{"formula": "NiPS3 (nickel phosphorus trisulfide)", "sg": "C2/m, No. 12", "case": "+1.5% isotropic strain within the (001) plane", "xc": "LDA", "calculated smallest direct gap [eV]": 0.628, "experiment": "NiPS3 (C2/m): optical gap 1.8 eV (roughly, the onset of absorption above weak d–d peaks, between 10 and 400 K, by spectroscopic ellipsometry, on a single crystal)"}
{"formula": "CdSiO3 (cadmium metasilicate)", "sg": "R32, No. 155", "xc": "LDA+U", "calculated smallest direct gap [eV]": 2.204, "experiment": "CdSiO3 (P21/c): band gap 5.1 eV (powder, 10 K, synchrotron UV-VUV luminescence excitation edge)"}
{"formula": "hawleyite (cadmium sulfide)", "case": "under biaxial strain of +1.5% in the (110) plane, other dimensions fixed", "xc": "PBEsol", "remark": "without LO-TO splitting", "highest-frequency Γ mode without LO–TO splitting [cm-1]": 223, "experiment": "CdS (F-43m): highest zone-centre phonon 246 cm⁻¹ (film, 4.1 nm, 100 K, in situ resonant Raman)"}
{"formula": "Mn-Ir-Ni-In compound MnIrNiIn", "sg": "F-43m, No. 216", "xc": "PET-OMat-S (machine-learned potential)", "lowest optical phonon frequency at Γ (imaginary shown as negative) [cm-1]": 129.4}
{"formula": "Nd-Ni-Pd-Al compound NdNiPdAl3", "sg": "P6_3/mmc, No. 194", "xc": "PBE", "maximum spin magnetic moment on a single atom [Bohr magnetons]": 3.195}
{"formula": "gamma-Ge3N4", "sg": "Fd-3m", "case": "+2% uniaxial strain along [110], other dimensions held", "xc": "PBE", "electron effective mass m* [m_0]": 0.17}
{"formula": "Ti3Pt3Ge2Si", "sg": "I-4m2, No. 119", "case": "+1.5% isotropic strain within the (001) plane", "xc": "PBE", "perpendicular strain ε_⊥ along the (001) normal [%]": -1.774}
{"formula": "La3Y3TaNbO14", "sg": "P1, No. 1", "xc": "SCAN", "hole eff. mass (directional harmonic avg.) [m_0]": 1.929}
{"formula": "GeBi3SbTe7", "sg": "P3m1", "case": "-2.25% biaxial strain in the (0001) plane", "xc": "LDA", "electron effective mass m* [m_0]": 0.11}
{"formula": "ScYN2 (scandium yttrium nitride)", "sg": "P4/mmm, No. 123", "xc": "RPBE", "cell volume per atom [Å^3/atom]": 13}
{"formula": "Cu2SSe", "sg": "P3m1, No. 156", "case": "-1.5% isotropic strain within the (0001) plane", "xc": "PBEsol", "cell volume per atom [Å^3/atom]": 17}
{"formula": "MgAgCoF6 (magnesium silver cobalt fluoride)", "sg": "P-31c, No. 163", "xc": "r2SCAN", "magnetization M [μB per atom]": 0.0}